First-principles data

Ga2NP [P-3m1, #164] / DFT-LDA / volume 17 Å³ per atom
LaPt2GeSn [Pmm2, #25] / PET-MAD-S 1.6 (machine-learned potential) / volume 21 Å³ per atom
Au3Bi [Pmmn] / PET-MAD-S 1.6 (machine-learned potential) (remark: doubtful: it relaxed to a cell whose proportions differ from the given one's by over 8%) / volume 21 Å³ per atom
wurtzite MgS [P6_3mc, #186], -1.6% biaxial strain in the (0001) plane / GGA-PBEsol / volume 22 Å³ per atom [lab value: unstrained MgS (Fm-3m): volume 17.61 Å³/atom (diffraction)]
W2Ta4HfC7 [R3m, #160], -0.75% biaxial strain in the (0001) plane / PET-OMat-S (machine-learned potential) / volume 11 Å³ per atom
Sc2MgCdIn2O8 [Pm] / GGA-PBEsol / volume 13 Å³ per atom
MoWS4 [Pmma, #51] / MACE-MPA-0+D3(BJ) (machine-learned potential) / volume 18 Å³ per atom
PbNi2Co2Ge [P3m1, #156], at 5 GPa / GGA-PBEsol / volume 13 Å³ per atom
Al3IrCoNi [P4mm, #99] / GGA-PBEsol / volume 12 Å³ per atom
Fe2Co3Ni3 [P-4m2], -2.4% biaxial strain in the (001) plane / MACE-MPA-0 (machine-learned potential) / volume 11 Å³ per atom
WGe2 [I4/mmm, #139], at 4.5 GPa / GGA-PBEsol / volume 15 Å³ per atom
Co6TiMgC2 [P4/mmm, #123] / MACE-MPA-0 (machine-learned potential) / volume 11 Å³ per atom
hexagonal-diamond Ge [P63/mmc], -1% uniaxial strain along [11-20] / revPBE / volume 24 Å³ per atom [lab value: unstrained Ge (Fd-3m): volume 22.63 Å³/atom (298 K, diffraction)]
Ti6CN5 [C2/m, #12], +2.25% biaxial strain in the (100) plane / r2SCAN meta-GGA / volume 10 Å³ per atom
Al7Pb [P4/mmm, #123] / optB86b-vdW / volume 19 Å³ per atom
LaBiAl2O6 [P42/mcm], -3% biaxial strain in the (001) plane / GGA-PBEsol / volume 10 Å³ per atom
Ga4ZnCdO8 [F-43m, #216], -2.4% uniaxial strain along [110] / GFN1-xTB (tight binding) / volume 12 Å³ per atom
Ti2CaBaO6 [P4/mmm, #123], -1.6% biaxial strain in the (110) plane / rigid-ion Morse (force field) / volume 12 Å³ per atom
InZr2S3 [P-3m1, #164], -0.8% biaxial strain in the (10-10) plane / PET-OMAD-S (machine-learned potential) / volume 20 Å³ per atom
monoclinic ZrO2 [P2_1/c, #14], +1% uniaxial strain along [010] / SevenNet-l3i5+D3(BJ) (machine-learned potential) / volume 12 Å³ per atom [lab value: unstrained ZrO2 (P21/c): volume 11.73 Å³/atom (298 K, diffraction)]
AlGa [P-3m1, #164], +3.6% biaxial strain in the (0001) plane / PET-MAD-S 1.6 (machine-learned potential) / volume 17 Å³ per atom
GeSiC2 [R3m, #160], -0.5% biaxial strain in the (11-20) plane / optB88-vdW / volume 11 Å³ per atom
VTa3O10 [Pm, #6] / PET-OMAD-S+D3(BJ) (machine-learned potential) / volume 13 Å³ per atom
PdNa2I6 [Fm-3m, #225] / WC / volume 35 Å³ per atom
LaFe2Ge2 [I4/mmm] / SevenNet-0 (machine-learned potential) / volume 18 Å³ per atom
NbTaSrBa3Se9 [P3m1, #156] / MACE-MPA-0 (machine-learned potential) / volume 32 Å³ per atom
hcp Cd [P63/mmc] / rSCAN / volume 22 Å³ per atom [lab value: volume 21.59 Å³/atom (diffraction)]
SnGeSb4S8 [Cm, #8] / GGA-PBE / volume 26 Å³ per atom
AgCl [P6_3mc, #186] / revPBE / volume 29 Å³ per atom [lab value: AgCl (Fm-3m): volume 21.33 Å³/atom (diffraction)]
NbTi9 [P-6m2, #187], at 20 GPa / GGA-PBEsol / volume 15 Å³ per atom
InS [Pnnm, #58] / GGA-PBEsol (remark: doubtful: it relaxed to a cell whose proportions differ from the given one's by over 8%) / volume 23 Å³ per atom [lab value: volume 23.29 Å³/atom (diffraction)]
Ca2NBr [R-3m, #166], +2.25% biaxial strain in the (0001) plane / SevenNet-0 (machine-learned potential) / volume 21 Å³ per atom